{"formula": "triclinic copper selenite (CuSeO3)", "sg": "P-1, no. 2", "case": "at 6 GPa", "xc": "HSE03", "remark": "not the ground state", "largest atomic spin magnetic moment [Bohr magnetons]": 0.752, "experiment": "CuSeO3 (monoclinic, P21/c) at ambient pressure: ordered moment = 0.46 μB (for Cu, 1.5 K, neutron diffraction)"}
{"formula": "WVS3Se", "sg": "P3m1", "case": "+1.5% biaxial strain in the (0001) plane, other dimensions held", "xc": "PBEsol+SOC", "density of states within about 0.2 eV of the Fermi energy [states/eV per atom]": 0.369, "largest atomic spin magnetic moment [Bohr magnetons]": 0.702, "maximum on-site orbital magnetic moment (absolute value) [Bohr magnetons]": 0.007}
{"formula": "CsCl-type NiMn", "case": "[110] axis strained uniaxially by +1.6%", "xc": "LDA", "net magnetic moment μ [μB per atom]": 2.2}
{"formula": "orthorhombic ordered CdSe0.6Te0.4", "sg": "Imm2, no. 44", "xc": "GGA-PBEsol", "min. optical phonon freq. at Γ (imag. as negative) [cm^-1]": 29.89}
{"formula": "rhombohedral In4GaP2Sb3", "sg": "R3m, no. 160", "xc": "PET-OMAD-S (machine-learned potential)", "atomic volume [A^3/atom]": 29}
{"formula": "tetragonal TaVWRu", "sg": "P4mm, no. 99", "case": "[110] axis strained uniaxially by -3%", "xc": "GGA-PBEsol", "remark": "without LO-TO splitting", "highest optical phonon frequency at Γ [cm^-1]": 302}
{"formula": "tetragonal LaAuInGe2", "sg": "I-4m2, no. 119", "xc": "PBEsol+SOC", "density of states within about 0.2 eV of the Fermi energy [states/eV per atom]": 0.360}
{"formula": "rhombohedral Mo2SSeTe2", "sg": "R3m, no. 160", "case": "(0001) biaxial strain, ε = -1.2%", "xc": "r2SCAN+rVV10", "lattice strain Δd/d0 of the (0001) planes [%]": 0.755}
{"formula": "tetragonal BaFe2SbAs", "sg": "I4mm, no. 107", "xc": "GGA-PBEsol", "atomic volume [A^3/atom]": 21}
{"formula": "orthorhombic CuAsTe", "sg": "Pmn21, no. 31", "xc": "SevenNet-0 (machine-learned potential)", "min. optical phonon freq. at Γ (imag. as negative) [cm^-1]": 36.93}
{"formula": "Na2ScO6Cl", "sg": "R-3", "xc": "r²SCAN", "atomic volume [A^3/atom]": 10}
{"formula": "orthorhombic CdZn3Se3Te", "sg": "Pmm2, no. 25", "xc": "LDA", "electron effective mass m* [m_0]": 0.07}
{"formula": "orthorhombic ordered WSe1.5Te0.5", "sg": "Imm2, no. 44", "xc": "vdW-DF-C09", "electron effective mass m* [m_0]": 0.48}
{"formula": "orthorhombic Li5NBr2", "sg": "Immm, no. 71", "xc": "GGA-PBEsol", "remark": "without LO-TO splitting", "highest optical phonon frequency at Γ [cm^-1]": 661}
{"formula": "Ti3Pd5", "sg": "P4/mmm", "case": "-1.6% biaxial strain in the (110) plane", "xc": "MEAM (force field)", "min. optical phonon freq. at Γ (imag. as negative) [cm^-1]": 78.56}
{"formula": "monoclinic LaAlTe2", "sg": "Pm, no. 6", "case": "[001] axis strained uniaxially by -1.2%", "xc": "PET-OMat-S (machine-learned potential)", "remark": "without LO-TO splitting", "highest optical phonon frequency at Γ [cm^-1]": 272}